DFT results

Pb<sub>2</sub>HgSeTe<sub>2</sub> (Imm2, No. 44) was studied in HSE06, where its computed band gap equals 0.00 eV.
Measurements on SmMnSi (P4/nmm) find a = 4.047, c = 7.255 Å (powder X-ray diffraction). Within PBEsol, SmMnSi (P4/nmm) is found to have a unit-cell edge length a of 3.915 Å, a lattice parameter c of 7.193 Å, a ρ<sub>calc</sub> of 7.030 g/cc and an average nearest-neighbor distance ⟨d<sub>NN</sub>⟩ of 2.578 Å.
Within r2SCAN, MnMoO<sub>4</sub> (P4/nbm, No. 125) (on the lattice of CaMoO4) is found to have an average nearest-neighbor distance ⟨d<sub>NN</sub>⟩ of 1.910 Å and an average distance from the Mn site to its 8 nearest neighbors of 2.442 Å.
Within PBEsol+DMFT, CrMnPt<sub>6</sub> (P4/mmm, No. 123) (-1% biaxial strain in the (110) plane) is found to have a largest screened d-shell local moment in the paramagnetic phase of 3.957 μB and a largest instantaneous d-shell moment m<sub>inst</sub> of 4.063 μB.
Within r2SCAN, Zr<sub>3</sub>ZnP (Cmcm, No. 63) (remark: doubtful: it relaxed to a cell whose proportions differ from the given one's by over 8%) is found to have a computed band gap of 0.00 eV.
Within MS-PBEl, CoN (Fm-3m) is found to have an atomic volume of 8.0 Å³/atom.
Within optB88-vdW, Mo<sub>2</sub>Se<sub>3</sub>Te (P-1, No. 2) (P-1 order with 41% unlike pairs) (remark: doubtful: it includes the strain energy of another functional's geometry) is found to have a ΔE<sub>f</sub> of -0.50 eV atom⁻¹.
Within optB88-vdW, Cd4Sn2STe5 (P3m1) (on the lattice of Pb4Sn2STe5) is found to have a density of states within about 0.4 eV of the Fermi energy of 0.182 states/eV per atom.
Ba<sub>2</sub>Ni<sub>3</sub>P<sub>3</sub> (Immm, No. 71) was studied in r2SCAN (remark: doubtful), where its total magnetic moment per atom equals 0.03 μB per atom.
Within PET-OMat-S (machine-learned potential), Cu<sub>2</sub>SnBi (P3m1, No. 156) is found to have a ΔE<sub>f</sub> of 0.07 eV atom⁻¹.
Within HSE06+BSE, TlAgPtF<sub>6</sub> (P312, No. 149) is found to have a spectral position of the lowest-energy bright exciton of 2.163 eV.
Within N12-SX, Zr2GeP3 (P-4m2) (on the lattice of Zr2GeAs3) is found to have a computed band gap of 0.00 eV.
KTlAu<sub>2</sub>I<sub>4</sub> (I222, No. 23) (-3.6% biaxial strain in the (010) plane) was studied in PBEsol, where its strain-induced change in total energy equals 6.213 meV per atom and its ⟨σ<sub>∥</sub>⟩ (tension positive) equals -0.757 GPa.
HfZr<sub>2</sub>STe<sub>5</sub> (Cm, No. 8) (-0.5% biaxial strain in the (001) plane) was studied in r²SCAN+D3(BJ), where its unit-cell edge length a equals 14.95 Å, its b equals 3.890 Å, its lattice parameter c equals 9.614 Å, its ρ<sub>calc</sub> equals 6.435 g/cc, its average nearest-neighbor distance ⟨d<sub>NN</sub>⟩ equals 2.768 Å and its smallest first-neighbour distance of tellurium equals 2.865 Å.
IrGa2 (C2/m) was studied in r2SCAN, where its mean radius of the first coordination shell around the gallium site equals 2.684 Å.
Within SevenNet-l3i5 (machine-learned potential), Pb<sub>2</sub>TiO<sub>4</sub> (I4/mmm, No. 139) (at 6 GPa) is found to have an atomic volume of 13.9 Å³/atom.
Within HSEsol, a nanosheet of SnGeBi<sub>4</sub>Se<sub>8</sub> (+1% biaxial strain in its plane) (remark: doubtful: the gap is so narrow that the bands may be crossed or inverted) is found to have a computed band gap of 0.06 eV.
Within r2SCAN, BaZnCd<sub>6</sub> (P4/mmm, No. 123) (+2% biaxial strain in the (110) plane) is found to have a strain perpendicular to the (110) plane of -2.267 %.
LaPdAl (P-6m2, No. 187) was studied in PET-OMAD-S (machine-learned potential) (remark: doubtful: it relaxed to a cell whose proportions differ from the given one's by over 8%), where its softest optical mode frequency at q = 0 (negative if unstable) equals 86.74 cm^-1.
OI-HfO<sub>2</sub> (+2% uniaxial strain along [100]) was studied in r2SCAN, where its uniaxial tensile stress (negative in compression) equals 7.125 GPa.
Within HSE03+SOC, BaIn6Al2 (P4/mmm) is found to have an atomic volume of 26.9 Å³/atom.
Measurements on unstrained WO3 (P21/c) find an electron mass of 0.9 m_e (298 K, approximate value). Within r2SCAN, WO<sub>3</sub> (Pbcn, No. 60) (+3.6% uniaxial strain along [001]) is found to have an electron effective mass m* of 0.41 m₀.
PdTi2Te4 (C2/m) was studied in rMS-RPBEl, where its density of states within about 0.2 eV of the Fermi energy equals 0.686 states/eV per atom.
Within PET-OMat-S (machine-learned potential), Ga<sub>4</sub>Al<sub>4</sub>N<sub>5</sub>As<sub>3</sub> (P3m1, No. 156) is found to have a ΔE<sub>f</sub> of -0.47 eV atom⁻¹.
CaZrN<sub>2</sub> (I4<sub>1</sub>/amd, No. 141) was studied in PBEsol, where its ΔE<sub>f</sub> equals -1.61 eV atom⁻¹.
Within HSE06, Mg<sub>2</sub>Zn<sub>4</sub>Se<sub>5</sub>S (P1, No. 1) is found to have a ρ<sub>calc</sub> of 4.317 g/cc, an average nearest-neighbor distance ⟨d<sub>NN</sub>⟩ of 2.442 Å, a unit-cell edge length a of 7.020 Å, a b of 7.020 Å, a lattice parameter c of 7.040 Å and an average distance from the Zn site to its 4 nearest neighbors of 2.463 Å.
Within LDA, TaPt3Se8 (C2/m) (remark: doubtful: it includes the strain energy of another functional's geometry) is found to have a ΔE<sub>f</sub> of -0.42 eV atom⁻¹.
PdCo<sub>2</sub>Pt<sub>5</sub>Ni<sub>2</sub> (P2/m, No. 10) (+1% uniaxial strain along [100]) was studied in PBEsol, where its density of states within about 0.2 eV of the Fermi energy equals 1.187 states/eV per atom, its spin polarization near the Fermi level equals -47.96 %, its maximum atom-resolved spin moment equals 1.931 μB, its strain-induced change in total energy equals 1.202 meV per atom and its uniaxial tensile stress (negative in compression) equals 2.935 GPa.
Within LDA, CdI2-type HfSe<sub>2</sub> (+1.5% uniaxial strain along [1-100]) is found to have a strain-induced change in total energy of 1.962 meV per atom and a uniaxial tensile stress (negative in compression) of 1.837 GPa.
Within LAK, Mg<sub>3</sub>CdZn<sub>3</sub>O<sub>7</sub> (R3m, No. 160) is found to have a computed smallest direct gap of 1.139 eV.
Within MACE-MPA-0 (machine-learned potential), half-Heusler ZrPdPb is found to have a compression modulus of 102 GPa.
SrAg2GeS4 (Pmn21) (+3% biaxial strain in the (100) plane) was studied in PBEsol, where its electron effective mass m* equals 0.20 m₀.